{"compound": "Li2FeCrF7", "space_group": "Imm2", "method": "PBE+U", "formation enthalpy [eV atom⁻¹]": -2.93}
{"compound": "Ba₂PbHf₃O₉", "space_group": "P4/mmm", "system": "at 5 GPa", "method": "LAK", "average electron effective mass [m_0]": 0.87}
{"compound": "rock-salt scandium mononitride", "space_group": "Fm3̄m", "method": "LAK", "average volume per atom [A^3/atom]": 11.6, "measured": "volume 11.46 Å³/atom (diffraction)"}
{"compound": "YMn6Sn6", "space_group": "P6/mmm", "method": "PBE", "unit-cell parameter a [angstrom]": 5.449, "c [angstrom]": 8.977, "measured": "a = 5.536, c = 9.015 Å (X-ray diffraction)"}
{"compound": "ordered Al₀.₅Ga₁.₅O₃", "space_group": "R3", "system": "-2% biaxial strain in the (0001) plane", "method": "PBE+D3", "average electron effective mass [m_0]": 0.28}
{"compound": "orthorhombic silicon disulfide", "system": "+2.4% biaxial strain in the (001) plane", "method": "HSE06@PBE", "calculated energy band gap [eV]": 3.82}
{"compound": "tungsten diselenide (WSe₂)", "system": "sheet, on the lattice of WS2", "method": "PBE0@PBE", "calculated energy band gap [eV]": 2.59}
{"compound": "BaPbTi₂O₆", "space_group": "Fm3̄m", "method": "WC", "calculated min. direct gap [eV]": 1.904}
{"compound": "ordered Sn₀.₅Ge₀.₅S", "space_group": "P2₁/m", "method": "rev-vdW-DF2", "density ρ [g/cm^3]": 4.635, "average nearest-neighbor distance [angstrom]": 2.520, "unit-cell parameter a [angstrom]": 4.306, "lattice parameter b [angstrom]": 3.857, "c [angstrom]": 11.02, "lattice angle β of the conventional cell [degrees]": 90.30}
{"compound": "Na₄SrS₂F₂", "space_group": "P4/mmm", "method": "PBE+D4", "calculated min. direct gap [eV]": 1.899}
{"compound": "spinel LiTi₂O₄", "method": "PBEsol", "formation enthalpy [eV atom⁻¹]": -2.97}
{"compound": "PbSrZr₂O₆", "space_group": "Amm2", "method": "WC", "remark": "doubtful", "average electron effective mass [m_0]": 0.92}
{"compound": "SrAl₂ZrO₆", "space_group": "P4/mmm", "method": "r2SCAN", "formation enthalpy [eV atom⁻¹]": -3.28}
{"compound": "high-temperature clinoenstatite (magnesium metasilicate)", "space_group": "C2/c", "system": "+0.5% uniaxial strain along [100]", "method": "PBE", "longest O–neighbour distance in the first coordination sphere [angstrom]": 1.682, "average strain perpendicular to the loading direction [%]": -0.151}
{"compound": "aluminium tantalate (AlTaO₄)", "space_group": "Cmmm", "method": "PBE", "E − E(C2/m) [meV atom⁻¹]": 66.80}
{"compound": "zinc-blende Si₀.₅Ge₀.₅", "system": "+1.6% biaxial strain in the (110) plane, other dimensions held", "method": "GW (G0W0@PBE)", "calculated min. direct gap [eV]": 2.115}
{"compound": "MnSnTa2O8", "space_group": "C2/m", "system": "+0.8% biaxial strain in the (100) plane", "method": "PBEsol", "longest Sn–neighbour distance in the first coordination sphere [angstrom]": 2.081, "lattice strain perpendicular to the (100) planes [%]": -0.749}
{"compound": "Hf₂MoVO₈", "space_group": "Cmm2", "method": "PBEsol", "density ρ [g/cm^3]": 7.667, "average nearest-neighbor distance [angstrom]": 1.990, "unit-cell parameter a [angstrom]": 6.651, "lattice parameter b [angstrom]": 6.695, "c [angstrom]": 6.147, "⟨d⟩ from the Mo site to its 6 NNs [angstrom]": 1.986}
{"compound": "Hf₂CN", "space_group": "P4/mmm", "system": "-2.4% biaxial strain in the (001) plane, other dimensions held", "method": "PBE", "minimum optical phonon frequency ω_min at the Γ point (imaginary modes negative) [cm^-1]": 158.3}
{"compound": "Al₂GaAs₃", "space_group": "P3m1", "method": "LDA", "formation enthalpy [eV atom⁻¹]": -0.44}
{"compound": "MnFe2", "space_group": "P-3m1", "system": "+1.5% biaxial strain in the (10-10) plane", "method": "SevenNet-0 (machine-learned potential)", "average volume per atom [A^3/atom]": 11.4}
{"compound": "ZrV₃N₄", "space_group": "Pm3̄m", "method": "LDA", "electronic density of states near the Fermi level (within about 0.2 eV) [states/eV per atom]": 0.815}
{"compound": "CdSnF6", "space_group": "R-3", "system": "+3% biaxial strain in the (0001) plane", "method": "LDA", "remark": "doubtful: it relaxed to a cell whose proportions differ from the given one's by over 8%", "average volume per atom [A^3/atom]": 13.6, "measured": "unstrained CdSnF6 (R-3): volume 15.06 Å³/atom (diffraction)"}
{"compound": "Hf2ZrSnO8", "space_group": "I-42m", "method": "SevenNet-0+D3(BJ) (machine-learned potential)", "average volume per atom [A^3/atom]": 11.4}
{"compound": "Ni8GeSi7", "space_group": "Pm", "system": "+1% biaxial strain in the (100) plane", "method": "PBEsol", "average volume per atom [A^3/atom]": 12.1}
{"compound": "ordered Ge₀.₂₅Si₀.₇₅O₂", "space_group": "C2", "system": "-2.25% biaxial strain in the (001) plane, other dimensions held", "method": "HSE06@PBE", "calculated min. direct gap [eV]": 6.634}
{"compound": "Ca₂RuNbO₆", "space_group": "I4/m", "method": "SevenNet-l3i5 (machine-learned potential)", "formation enthalpy [eV atom⁻¹]": -2.32}
{"compound": "TiNbO₄", "space_group": "P4̄2₁m", "method": "PBEsol", "remark": "doubtful: it includes the strain energy of another functional's geometry", "formation enthalpy [eV atom⁻¹]": -2.81}
{"compound": "ordered Hf₀.₂₅Ti₀.₂₅Zr₀.₅S₂", "space_group": "C2/m", "method": "r2SCAN", "average volume per atom [A^3/atom]": 22.6}
{"compound": "tungsten telluride (WTe₂)", "system": "sheet, -0.8% uniaxial strain in its plane, at right angles to a shortest lattice vector", "method": "RPBE", "calculated energy band gap [eV]": 1.27}
{"compound": "Nb₃Mo₃PtAl", "space_group": "R3", "system": "-2% uniaxial strain along [0001]", "method": "PBE", "calculated energy band gap [eV]": 0.00}
{"compound": "Sr₂BiTaO₆", "space_group": "P4/mmm", "method": "PW91", "average volume per atom [A^3/atom]": 15.8}